We ran SevenNet-0 (machine-learned potential) on cooperite (PtS) (under biaxial strain of -1% in the (001) plane) and found that its average volume per atom is 18.9 Å³ per atom. Experimentally, unstrained PtS (P42/mmc) has a volume of 18.36 Å³/atom (diffraction).
When theta-Al₂O₃ (under biaxial strain of +1.6% in the (001) plane) is calculated with PBEsol (remark: doubtful), the harmonic mean of the directional hole effective masses is 4.371 m₀.
When ZrTi₃O₈ (space group #21) (under biaxial strain of -2.4% in the (100) plane) is calculated with PBEsol, the length of lattice vector a is 5.555 Å, the length of lattice vector b is 9.656 Å, the c-axis lattice parameter is 5.284 Å, the ρ is 4.252 g/cm³, the average nearest-neighbor distance is 1.935 Å and the shortest O–neighbor distance in the first coordination shell is 1.904 Å.
We ran rigid-ion Morse (force field) on cubic BaZrO3 (space group Pm-3m) (started as Pm-3m) and found that its relative total energy (P63/mmc phase taken as zero) is -95.05 meV/atom.
We ran PBE on NaInS₂ (space group #166) ((0001) plane strained biaxially by +2.4%, remaining dimensions unchanged) and found that its average nearest-neighbor distance is 2.765 Å, its shortest In–neighbor distance in the first coordination shell is 2.698 Å and its maximum first-shell In–neighbour separation r_max is 2.698 Å.
We ran vdW-DF-cx on InGaP₂ (space group #160) (under biaxial strain of -1% in the (0001) plane) and found that its theoretical Eg (direct) is 0.697 eV. In the lab, unstrained Ga0.5In0.5P (alloy, F-43m) shows a band gap of 1.9 eV (298 K, direct, random alloy (disordered Ga/In)).
We ran PBEsol on a 2D slab of ZrTiSn₂S₈ and found that its theoretical Eg (direct) is 0.948 eV.
When Ba₂TiSnO₆ (space group #225) is calculated with PBEsol, the average volume per atom is 13.3 Å³ per atom.
When MgHgSeTe (space group #25) is calculated with PBEsol (remark: doubtful: it includes the strain energy of another functional's geometry), the E_f is -0.55 eV per atom.
When W₂Mo₂Te₅SSe₂ (space group #8) is calculated with vdW-DF-cx, the theoretical energy band gap is 0.71 eV.
We ran BLYP on SnWO₅ (space group #107) (external pressure of 3 GPa) and found that its theoretical energy band gap is 1.62 eV.
When CuTaS₃ (space group #62) (ε = -2.25% along [001], all other strain components zero) is calculated with PBEsol (remark: doubtful), the harmonic mean of the directional hole effective masses is 1.849 m₀.
When Lu₂InGaO₆ (space group #187) is calculated with SevenNet-0 (machine-learned potential), the bulk elastic modulus is 158 GPa.
When rock-salt LiCl (space group #225) (under biaxial strain of +1.5% in the (110) plane) is calculated with B3LYP+D3(BJ), the theoretical energy band gap is 8.20 eV. As measured, unstrained LiCl (Fm-3m) has a band gap of 9.4 eV.
We ran LDA on InAl₂PAs₂ (space group #44) (remark: doubtful) and found that its average electron effective mass is 0.32 m₀.
We ran PBEsol on WSe₃ (space group #221) and found that its average volume per atom is 29.1 Å³ per atom.
We ran LDA on CuPt-ordered GaAlAs₂ (space group #160) (external pressure of 2 GPa) and found that its average volume per atom is 21.8 Å³ per atom.
When NaAs (space group #123) is calculated with PBEsol, the bulk elastic modulus is 47 GPa.
When Nb₃WO₈ (space group #10) (ε_[010] = -3%, uniaxial) is calculated with r²SCAN, the DOS within ~0.4 eV of EF is 0.378 states/eV per atom.
We ran PBEsol on Ti₃Mn₃InSb (space group #38) (under biaxial strain of +0.8% in the (001) plane) (remark: doubtful) and found that its length of lattice vector a is 4.484 Å, its length of lattice vector b is 6.211 Å, its c-axis lattice parameter is 8.941 Å, its ρ is 7.270 g/cm³, its average nearest-neighbor distance is 2.530 Å and its shortest Ti–neighbor distance in the first coordination shell is 2.420 Å.
When TaNbMn₂Ru₄ (space group #166) (under biaxial strain of -3% in the (0001) plane) is calculated with MACE-MPA-0 (machine-learned potential), the average volume per atom is 14.5 Å³ per atom.
We ran r²SCAN on Hf₂Nb₃N₅ (space group #166) (external pressure of 10 GPa) and found that its DOS within ~0.2 eV of EF is 0.372 states/eV per atom.
We ran HSE06 on GeSiCSn (space group #31) (ε_[001] = -2%, uniaxial) and found that its theoretical Eg (direct) is 0.782 eV.
We ran PET-MAD-S 1.6+D3(BJ) (machine-learned potential) on Cd₄HgS₅ (space group #44) (under biaxial strain of +1% in the (001) plane) (remark: without LO-TO splitting) and found that its ω_max(Γ) is 291 cm⁻¹.
We ran LDA on Ag₂AuSn (space group #156) (external pressure of 8 GPa) and found that its DOS within ~0.4 eV of EF is 0.304 states/eV per atom.
We ran SCAN on Bi2CoAlO6 (space group Pmm2) (remark: not the ground state) and found that its largest single-site spin moment (m_max) is 2.977 μB.
We ran PET-MAD-S 1.6 (machine-learned potential) on Nb₂W₃ (space group #69) (under biaxial strain of +1.5% in the (001) plane) and found that its E_strain is 7.133 meV/atom and its mean in-plane stress (negative in compression) is 4.429 GPa.
When MoSeTe (space group #186) (external pressure of 2 GPa) is calculated with HSE06@PBE, the theoretical energy band gap is 0.91 eV.
We ran PBE on SrCo4Pb2 (space group Fmmm) and found that its net magnetization is 0.00 μB/atom.
When MgZn₄CdTe₆ (space group #5) is calculated with MACE-MPA-0 (machine-learned potential), the E_f is -0.55 eV per atom.
When CdHgSeTe (space group #160) (under biaxial strain of +2% in the (0001) plane) is calculated with PET-MAD-S 1.6 (machine-learned potential) (remark: without LO-TO splitting), the ω_max(Γ) is 155 cm⁻¹.
When Ga5Al3Te8 (space group P3m1) is calculated with PET-MAD-S 1.6+D3(BJ) (machine-learned potential) (remark: without LO-TO splitting), the ω_max(Γ) is 393 cm⁻¹.